Computed values

Formula	Space group	System	Method	Remark	Result	experiment
In2V2O3S3	C2	-	DFT-HSE06	-	net magnetic moment μ 0.4 Bohr magnetons per atom	-
LaAlSe3	R-3c	-	DFT-PBEsol	-	heat of formation -1.3 eV/atom	-
Eu₅CuPb₃	P6₃/mcm, no. 193	-	PBE+U	-	net magnetic moment μ 4.0 Bohr magnetons per atom	-
CaF2-type cobalt disilicide	-	ε_biax = +2.4% in the (001) plane	DFT-PBEsol	-	cell volume per atom 13 A^3/atom	unstrained CoSi2 (Fm-3m): volume = 12.87 Å³/atom (diffraction)
W₂S₃Se	-	two-dimensional (2D) nanosheet, -1% equibiaxial in-plane strain	DFT-HSE06	-	computed lowest direct band-gap energy E_dir 2.387 eV	-
β-yttrium disilicate	-	ε_biax = -0.8% in the (100) plane	DFT-PBE	doubtful	mh* (harmonic average over directions) 2.362 m_e	-
GeSb₂Se₂Te₂	I4̄m2, no. 119	-	LAK	doubtful: it includes the strain energy of another functional's geometry	heat of formation 0.1 eV/atom	-
TaSbO₅	C2/m, no. 12	-	DFT-PBE	without LO-TO splitting	maximum zone-center phonon frequency (no LO-TO splitting) 941 cm⁻¹	-
Ba₂BiVO₆	Pm, no. 6	-	MACE-MPA-0 (machine-learned potential)	-	minimum optical phonon frequency ω_min at the Γ point (imaginary modes negative) 55.92 cm⁻¹	-
SrCaTi2O6	I-42m	-	SevenNet-0 (machine-learned potential)	-	minimum optical phonon frequency ω_min at the Γ point (imaginary modes negative) -110.1 cm⁻¹	-
Mg3O2S	P-3m1	-	SevenNet-0 (machine-learned potential)	-	Hill-averaged shear modulus GH 53.22 GPa; Young's modulus (Voigt–Reuss–Hill average) 134.6 GPa; single-crystal elastic constant C11 177.3 GPa; single-crystal elastic constant C12 84.61 GPa; single-crystal elastic constant C13 37.92 GPa; single-crystal elastic constant C33 185.8 GPa	-
B₄N₃As	Pmm2, no. 25	-	DFT-PBEsol	-	maximum distance from B to its first-shell neighbors 1.678 Å	-